Compound	Space group	Case	Method	Remark	Result	experimental value
BaSr2Pd	Cmcm	Na-for-Sr substitution, 1 in 12	r²SCAN+SOC	-	density of states within about 0.4 eV of the Fermi level 0.668 states/eV per atom	-
Co2AgCu	I4/mmm	-	HSE06	doubtful: the cells may be in different spin or electronic states, so their differences needn't come from the stated change	net magnetic moment 1.01 μB per atom	-
Ti2CrN3	P-3m1	neutral Cr vacancy, 48-atom cell, from the pure elements	MACE-MPA-0 (machine-learned potential)	-	formation energy 0.58 eV	-
InAl5N3P3	P3m1	-	BLYP	-	density of states within about 0.4 eV of the Fermi level 0.093 states/eV per atom	-
TaCoCuAl	F-43m	-	r2SCAN	doubtful: the gap is so narrow that the bands may be crossed or inverted	theoretical band gap 0.11 eV	-
PdSeO3	C2/m	-	rVV10	doubtful	lattice constant a 7.436 Å; lattice constant c 6.913 Å	a = 6.788, b = 7.03, c = 7.008 Å (single crystal, single-crystal X-ray diffraction, on the paper's own axes)
FeIr4	C2/m	Al-for-Fe substitution, 1 in 6	MACE-MPA-0 (machine-learned potential)	-	substitution energy -1.07 eV	-
BaBS3	P1	Y-for-Ba substitution (10-fold site), 1 in 6	PBEsol	doubtful: the moment doesn't fit the electron count, so bands are partly filled on this k-mesh	theoretical widest gap near the Fermi level 1.355 eV; theoretical gap between filled and empty levels 0.000 eV	-